Calculated properties

Pb₂PtLaSi [I4mm, No. 107]; HSE12; computed band gap 0.00 eV
V₂Zn₃O₈ [R-3m, No. 166], (0001) in-plane biaxial strain of -1%; hybrid DFT (HSE06); computed smallest direct gap 4.615 eV; energy relative to the unstrained cell 1.494 meV/atom; mean in-plane stress, positive in tension -2.168 GPa [measured: unstrained V2Zn3O8 (Cmce): band gap 2.96 eV (powder, UV-vis absorption edge with integrating sphere)]
Cs₂SiS₃ [C2/m, No. 12]; hybrid DFT (HSE06); volume 34.4 Å³/atom
TiRuSi [Pnma], -3% biaxial strain in the (001) plane; DFT (r2SCAN); volume 14.1 Å³/atom [measured: unstrained TiRuSi (Ima2): volume 14.16 Å³/atom (diffraction)]
Zn₄Au₆NbTa [P4/mmm, No. 123], P = 15 GPa; OFR2; density of states within about 0.4 eV of the Fermi level 0.395 states/eV per atom
hcp Al [P63/mmc]; DFT (PBEsol); density of states within about 0.2 eV of the Fermi level 0.428 states/eV per atom; mean Fermi velocity 14.69 10⁵ m/s; shear modulus (Hill average) 23.29 GPa; Young's modulus (Hill average) 63.65 GPa; elastic constant C11 122.0 GPa; elastic constant C12 61.52 GPa [measured: Al (Fm-3m): Young's modulus 70 GPa (bulk); Al (fcc, Fm-3m): shear modulus 27 GPa]
PtRaCl₆ [R-3m, No. 166], (0001) biaxial strain, ε∥ = +1.5%, ε⊥ = 0; hybrid DFT (HSE06); mean distance to the nearest neighbour 2.442 Å; shortest distance from Pt to its first shell of neighbours 2.322 Å; longest distance from Pt to its first shell of neighbours 2.322 Å
CuAlTe2 [I-42d]; DFT (PBEsol); computed band gap 1.15 eV [measured: band gap 2.06 eV]
Rb3OsS4 [I4/mmm]; MACE-MPA-0 (machine-learned potential) (remark: doubtful: it relaxed to a cell whose proportions differ from the given one's by over 8%); bulk modulus 17 GPa
PtPdTe3Se [P3m1]; vdW-DF3-opt2; volume 23.7 Å³/atom
Mn₈Ge [I4/mmm, No. 139], (001) biaxial strain, ε∥ = +1.6%, ε⊥ = 0; DFT (r2SCAN); density of states within about 0.2 eV of the Fermi level 1.075 states/eV per atom; energy relative to the unstrained cell 9.291 meV/atom; mean in-plane stress, positive in tension 8.355 GPa
Hg₂CdMgSe₄ [R3m, No. 160], R3m site ordering, fraction of unlike pairs = 10%; SevenNet-0+D3(BJ) (machine-learned potential); energy relative to the R3m order with 20% unlike pairs 2.147 meV/atom
NaLiV2Se3S [C2/m], -1.5% biaxial strain in the (001) plane; hybrid DFT (HSE06); longest distance from V to its first shell of neighbours 2.499 Å; strain normal to the (001) plane 0.725 %
PtHfO₄ [Cmmm, No. 65], input structure: Cmmm, No. 65; HSE06+D3; computed smallest direct gap 2.208 eV; energy relative to the I41md structure -20.50 meV/atom
LuNaTe₂ [R-3m, No. 166]; MACE-MPA-0 (machine-learned potential); volume 31.1 Å³/atom
Y₄CNS₂ [P2/m, No. 10]; DFT (r2SCAN); density of states within about 0.2 eV of the Fermi level 0.212 states/eV per atom
AlYO₂S [P4mm, No. 99], (001) in-plane biaxial strain of -3.6%; hybrid DFT (HSE06); onset of strong absorption (10 per μm) 5.423 eV; reflectance at 589 nm 12.28 %; refractive index at 589 nm 2.079; extinction coefficient at 589 nm 0.000; refractive index at 193 nm 2.749; extinction coefficient at 193 nm 0.419
CoFe₂LaC [P4/mmm, No. 123]; hybrid DFT (HSE06) (remark: doubtful: the cell isn't fully relaxed); magnetic moment 1.26 μB/atom
Cr₃Sn₂Se₈ [C2/m, No. 12]; hybrid DFT (HSE06); computed band gap 0.00 eV
CoMo [Pm-3m, No. 221]; EAM (force field) (remark: not the ground state); shear modulus (Hill average) 76.90 GPa; Young's modulus (Hill average) 202.8 GPa; elastic constant C11 255.3 GPa; elastic constant C12 151.2 GPa; elastic constant C44 99.90 GPa; Poisson's ratio (Hill average) 0.318
TiW₃Zr₂C₆ [P4mm, No. 99], lattice fixed to that of Ta₂W₃TiC₆; BLYP; density of states within about 0.4 eV of the Fermi level 0.367 states/eV per atom
Sr3SnTe4 [Pmm2], -1% uniaxial strain along [001]; DFT (r2SCAN); energy relative to the unstrained cell 0.496 meV/atom; uniaxial stress, positive in tension -0.415 GPa
wurtzite ZnSe, uniaxial strain ε = -3% along [11-20]; DFT (r2SCAN); volume 22.4 Å³/atom [measured: unstrained ZnSe (P63mc): volume 22.39 Å³/atom (diffraction)]
CoCu₂SiTe₄ [I-42m, No. 121]; DFT (PBEsol) (remark: not the ground state); computed band gap 0.00 eV
LiLa2FeO6 [R-3], -0.75% uniaxial strain along [0001]; PBEsol+DMFT (remark: not the ground state); largest lasting moment of a d shell in the paramagnet 2.819 μB; largest instantaneous moment of a d shell 3.087 μB
PbTaNO2 [P4/mmm]; SCAN; hole mass (harmonic mean over directions) 0.317 m_e
Co3CuAl4 [P2/m], +3.6% uniaxial strain along [001], other dimensions held; PET-OMat-S (machine-learned potential); energy relative to the unstrained cell 12.32 meV/atom; uniaxial stress, positive in tension 8.556 GPa
NiOsF₆ [R-3, No. 148]; PBEsol+U; magnetic moment 0.50 μB/atom
B2 CoSi, uniaxially strained by +1% along [111], zero transverse strain; PBEsol+DMFT; largest lasting moment of a d shell in the paramagnet 0.259 μB; largest instantaneous moment of a d shell 1.314 μB; mass enhancement of the quasiparticles 1.458
HgV₄O₁₀ [Amm2, No. 38], lattice fixed to that of V₄ZnO₁₀; DFT (r2SCAN); mean distance to the nearest neighbour 1.745 Å; mean distance from the Hg site to its 4 nearest neighbours 2.239 Å
Kr [Fm-3m, No. 225]; N12-SX; computed smallest direct gap 8.523 eV [measured: Kr (solid, Fm-3m): band gap 11.7 eV (20 K, optical absorption)]
CoIr₂W [I4/mmm, No. 139]; MACE-MPA-0 (machine-learned potential); shear modulus (Hill average) 180.9 GPa; Young's modulus (Hill average) 457.5 GPa; energy relative to the Amm2 structure 29.99 meV/atom; Poisson's ratio (Hill average) 0.264; longitudinal speed of sound in a polycrystal 5.506 km/s; transverse speed of sound in a polycrystal 3.116 km/s